ZrTiSi in P4/nmm | WC | density of states within about 0.2 eV of the Fermi level 0.853 states/eV per atom
MgIr3 in Imm2, -2.25% biaxial strain in the (001) plane, other dimensions held | WC | density of states within about 0.2 eV of the Fermi level 0.439 states/eV per atom | mean Fermi velocity 5.859 10⁵ m/s
CaIr2C2 in #70 | r²SCAN | density of states within about 0.2 eV of the Fermi level 0.402 states/eV per atom
ZrMo3Ge2 in I4mm | r2SCAN+SOC | density of states within about 0.2 eV of the Fermi level 0.423 states/eV per atom
PtNi2Al in #119 | LDA (VWN) | density of states within about 0.2 eV of the Fermi level 1.246 states/eV per atom | mean Fermi velocity 2.084 10⁵ m/s | largest spin moment on one atom 0.000 μB
tungsten diarsenide (WAs2) in #12, +2% uniaxial strain along [010] | HSE | density of states within about 0.2 eV of the Fermi level 0.247 states/eV per atom | energy relative to the unstrained cell 4.393 meV/atom | uniaxial stress, positive in tension 3.971 GPa
SrAuSi in #51 | rSCAN (remark: doubtful) | density of states within about 0.2 eV of the Fermi level 0.310 states/eV per atom
TiNbGaC in P63mc | r2SCAN+SOC | density of states within about 0.2 eV of the Fermi level 0.288 states/eV per atom
PdCuAsSe in #129 | LDA (VWN) | density of states within about 0.2 eV of the Fermi level 0.346 states/eV per atom
CoCuPd8 in #65, at 9 GPa | GAM | density of states within about 0.2 eV of the Fermi level 1.454 states/eV per atom | spin polarisation near the Fermi level -64.35 % | largest spin moment on one atom 2.250 μB
In2GaBSb2As2 in #25, on the lattice of In2GaBSb2P2 | AM05 | density of states within about 0.2 eV of the Fermi level 0.106 states/eV per atom
Ta2TiN3 in #38 | LDA | density of states within about 0.2 eV of the Fermi level 0.498 states/eV per atom
L12 Ni3Co in #221 | r²SCAN (remark: doubtful) | density of states within about 0.2 eV of the Fermi level 1.074 states/eV per atom | mean Fermi velocity 2.827 10⁵ m/s
TiSnS3Se in #8 | optB86b-vdW | density of states within about 0.2 eV of the Fermi level 0.214 states/eV per atom
Sc2SiTe in #160 | r²SCAN | density of states within about 0.2 eV of the Fermi level 0.211 states/eV per atom | mean Fermi velocity 4.140 10⁵ m/s | Drude plasma energy (mean over directions) 2.066 eV | Drude plasma energy (in the basal plane) 1.831 eV | Drude plasma energy (along c) 2.468 eV | resistivity times mean free path, ρλ (mean over directions) 57.64 10⁻¹⁶ Ω m²
BaSrSi4 in Immm | GGA-PBEsol | density of states within about 0.2 eV of the Fermi level 0.520 states/eV per atom | shear modulus (Hill average) 28.19 GPa | Young's modulus (Hill average) 71.95 GPa | Drude plasma energy (mean over directions) 4.843 eV | resistivity times mean free path, ρλ (mean over directions) 14.18 10⁻¹⁶ Ω m² | Poisson's ratio (Hill average) 0.276
MgGa2 in #155 | vdW-DF-cx | density of states within about 0.2 eV of the Fermi level 0.344 states/eV per atom
Zr2PdPt3Al2 in #156 | r2SCAN+SOC | density of states within about 0.2 eV of the Fermi level 0.521 states/eV per atom
Au3Hg2 in #139 | mBEEF (remark: doubtful) | density of states within about 0.2 eV of the Fermi level 0.314 states/eV per atom
V5Pt in #65 | WC | density of states within about 0.2 eV of the Fermi level 0.744 states/eV per atom
tetragonal Mn3Ga, +2% uniaxial strain along [001], other dimensions held | r2SCAN+rVV10 | density of states within about 0.2 eV of the Fermi level 0.529 states/eV per atom | mean Fermi velocity 3.381 10⁵ m/s | spin polarisation near the Fermi level -67.04 % | largest spin moment on one atom 3.796 μB | energy relative to the unstrained cell 2.630 meV/atom | uniaxial stress, positive in tension 3.189 GPa [experiment: unstrained Mn3Ga (I4/mmm): ordered moment 2 μB (powder, for Mn, neutron diffraction)]
FeCo4Zn3 in P4/mmm | r²SCAN | density of states within about 0.2 eV of the Fermi level 0.689 states/eV per atom | spin polarisation near the Fermi level -52.89 % | largest spin moment on one atom 3.005 μB
delafossite PdCoO2 in #166, at 2.5 GPa | r2SCAN+rVV10 | density of states within about 0.2 eV of the Fermi level 0.115 states/eV per atom | Drude plasma energy (mean over directions) 3.875 eV | Drude plasma energy (in the basal plane) 4.742 eV | resistivity times mean free path, ρλ (mean over directions) 22.98 10⁻¹⁶ Ω m² | resistivity times mean free path, ρλ (in the basal plane) 15.34 10⁻¹⁶ Ω m² | resistivity times mean free path, ρλ (along c) 5557 10⁻¹⁶ Ω m² [experiment: PdCoO2 (R-3m) at ambient pressure: plasma energy 0.285 eV (single crystal, along c, 295 K, polarized reflectance), plasma energy 4.13 eV (in the basal plane, Drude-Lorentz fit to infrared conductivity)]
LaPdMnGe2 in #119, -1% biaxial strain in the (110) plane | GGA-PBEsol | density of states within about 0.2 eV of the Fermi level 0.513 states/eV per atom | spin polarisation near the Fermi level -2.56 % | largest spin moment on one atom 3.324 μB | energy relative to the unstrained cell 2.058 meV/atom | mean in-plane stress, positive in tension -1.793 GPa